Computed values

compound	space group	measured	theory	result
Al2CO	Pmc2_1	Al2CO (wurtzite type, P63mc): density = 3.09 g/cm³ (X-ray density, x-ray diffraction)	r2SCAN	D_calc 3.07 g/cm3; decomposition energy (negative if stable) 74 meV/atom; cohesive energy of the solid 5.84 eV atom⁻¹
Cs2CdPdCl6	Fm-3m	-	r2SCAN	max. atomic moment 1.15 Bohr magnetons; saturation magnetisation μ_0M_s 0.00 T; magnetic energy difference ΔE = E_other − EFM (lowest-energy other order) -110 meV per magnetic atom
TlAgI2	I4/mcm	-	r2SCAN+rVV10	net magnetic moment μ 0.0 μ_B/atom
U2BN	R-3m	-	r2SCAN	mean atomic volume 14 Å³/atom
LaY4N5	R-3m	-	r2SCAN	mean atomic volume 15 Å³/atom
spinel Li2MoO4	-	Li2MoO4 (R-3): formation enthalpy = -363.36 kcal/mol, or -2.251 eV/atom (298 K)	r2SCAN	heat of formation -2.3 eV atom⁻¹
Nd5AgSe8	I-4	-	r2SCAN	mean atomic volume 25 Å³/atom
MnCoB2	P2_1/m	Co0.5Mn0.5B (alloy, Pnma): saturation moment per atom = 0.4245 μB (VSM)	r2SCAN	net magnetic moment μ 0.0 μ_B/atom
LiBa2AsTe	P6_3/mmc	-	G0W0 with spin-orbit coupling	calculated energy gap 2.1 eV
VMo2C2	C2/m	-	r2SCAN	incompressibility 287 GPa
Sc2Pb	P4/nmm	-	BEEF-vdW	D_calc 6.58 g/cm3; density of states at the Fermi energy 0.58 per eV per atom
Cs3RbSn4	P2_1/m	-	r2SCAN	mean atomic volume 48 Å³/atom